Calculations on a tetragonal AuY2Mg(110) slab (space group P4/mmm) (5.2 Å thick) with HISS+SOC yield a calculated bandgap energy of 0.00 eV.
Calculations on cubic ZrAg3NaS4 (space group P-43m) with r2SCAN yield an electron effective mass of 0.35 m0.
With r2SCAN, we obtain for tetragonal Ag2Pd (space group I4/mmm) an a of 2.875 angstrom, a cell parameter along the c axis of 11.90 angstrom, a crystallographic density D_x of 10.88 g cm⁻³, an average nearest-neighbour interatomic distance of 2.814 angstrom and a shortest interatomic distance d_min of 2.814 angstrom.
Calculations on the (010) surface of Cu2SiTe3 (space group Cc) (18.7 Å film) with PBEsol yield a surface energy of 0.42 J/m^2.
With HSE06, we obtain for La4PS3 (space group I4/mmm) a bulk elastic modulus of 85 GPa.
With MACE-MPA-0+D3(BJ) (machine-learned potential), we obtain for an atomically thin sheet of tetragonal ZnSr2O2I2 (space group I4/mmm) (3L) a cleaving energy of 0.34 J/m^2.
Calculations on Co2B (space group I4/mcm) with PBEsol yield a N(E) within ~0.4 eV of E_F of 1.073 states/eV per atom, a spin polarization ratio near the Fermi energy of -47.35 % and a largest local magnetic moment (spin contribution) of 0.916 Bohr magnetons. In experiments on it, the ordered moment is 0.764 μB (for Co, saturation magnetization).
Calculations on a (10-11) film of BaFe2H6 (about 9 Å thick (on the ordered crystal's own axes), with Cl for the outermost H) with PBEsol yield a substituent–host NN distance in the slab of 2.247 angstrom.
Calculations on a hexagonal gadox(11-20) slab (7.6 Å thick) with PBEsol yield a net magnetization of 2.80 μB/atom.
Calculations on P-site Si (Si_P) (site 4 of 4) in trigonal Al3In3P4As2 (space group P3m1) (substitution level 1/12) with HSE06 (remark: doubtful) yield a total magnetization of the cell of 0.000 Bohr magnetons and a largest local magnetic moment (spin contribution) of 0.000 Bohr magnetons.
With PBEsol, we obtain for Fe-site Cr (Cr_Fe) in rhombohedral NiCo3Fe (space group R3m) (substitution level 1/7) (remark: doubtful) an a of 2.455 angstrom, a cell parameter along the c axis of 30.19 angstrom, an average nearest-neighbor distance at the 12-coordinate dopant site of 2.463 angstrom and a ΔV_atom/V_atom of -0.342 %.
With r2SCAN, we obtain for a (100) surface slab of PtSr2Ba3 (ca. 9 Å thick, in the ordered crystal's own setting, outermost Ba sites occupied by La) a WF of 2.76 eV.